DFT results

According to LDA, orthorhombic WSn3S8 (Imm2) has a D(E) averaged from about 0.4 eV below to about 0.4 eV above E_F of 0.270 states/eV per atom.
At the PBEsol level, orthorhombic YCr5Fe7 (Imm2) ((001) in-plane biaxial strain of -1%) shows a D(E) averaged from about 0.4 eV below to about 0.4 eV above E_F of 1.196 states/eV per atom, a degree of spin polarisation around E_F of -5.03 %, a largest atomic spin magnetic moment of 1.556 μ_B, a ΔE vs. the undeformed cell of 3.050 meV per atom and an avg. in-plane stress (+ = tension) of -4.073 GPa.
At the PBE level, hexagonal Pd2Cd (P63/mmc) shows a D(E) averaged from about 0.4 eV below to about 0.4 eV above E_F of 0.655 states/eV per atom.
According to r2SCAN, SnCO4 (P4/nbm) has a D(E) averaged from about 0.4 eV below to about 0.4 eV above E_F of 0.049 states/eV per atom.
According to r2SCAN, B2 MgSc has a D(E) averaged from about 0.4 eV below to about 0.4 eV above E_F of 0.995 states/eV per atom.
According to r2SCAN, Rh2Ni3Al10 (P4/mmm) has a D(E) averaged from about 0.4 eV below to about 0.4 eV above E_F of 0.379 states/eV per atom.
As measured, MgV2O4 (tetragonally distorted spinel, I-4m2) has an ordered moment of 0.47 μB (for V, neutron diffraction). At the PBEsol level, MgV2O4 (Cmcm) shows a D(E) averaged from about 0.4 eV below to about 0.4 eV above E_F of 0.616 states/eV per atom, a degree of spin polarisation around E_F of 79.57 % and a largest atomic spin magnetic moment of 1.207 μ_B.
According to PBEsol, ZrTi7N8 (P2/m) (+3.6% uniaxial strain along [001]) has a D(E) averaged from about 0.4 eV below to about 0.4 eV above E_F of 0.405 states/eV per atom, a ΔE vs. the undeformed cell of 15.77 meV per atom and a uniaxial tensile stress (negative in compression) of 14.85 GPa.